Simulation summary

Ag2 La1 Si2 (Fmmm) by DFT-LDA -> computed energy band gap 0.0 eV
C1 Ga1 Re2 (R3m) by SevenNet-0 (machine-learned potential) (remark: doubtful: it relaxed to a cell whose proportions differ from the given one's by over 8%; without LO-TO splitting) -> highest optical phonon frequency at Γ 679 1/cm
Ba1 O2 Zn1 (P3121) by mBEEF -> mean atomic volume 17 A^3/atom [experimental value: volume 16.84 Å³/atom (diffraction)]
Ag1 Hf2 Pd3 (P4mm), uniaxial [001] strain of -0.5% by DFT (PBEsol) -> mean density of states in a window of roughly ±0.2 eV centred on EF 0.373 states/eV per atom, ΔE vs. the undeformed cell 0.246 meV atom⁻¹, σ_uniaxial (tensile > 0) -1.053 GPa
Al1 Ga1 N4 Sc2 (P4/mmm), under 1.5 GPa by r2SCAN meta-GGA -> lowest optical phonon frequency at Γ (imaginary shown as negative) 112.5 1/cm
SrRu2GaAs (I4mm) by DFT (PBEsol) (remark: doubtful: it relaxed to a cell whose proportions differ from the given one's by over 8%) -> mean atomic volume 19 A^3/atom
Ca2 Ge1 Sn1 Zn2 (P-6m2) by SCAN+rVV10 -> mean atomic volume 23 A^3/atom
Ca4 Cl1 I1 N2 (P-6m2), under 4 GPa by DFT (PBEsol) -> lowest optical phonon frequency at Γ (imaginary shown as negative) 74.47 1/cm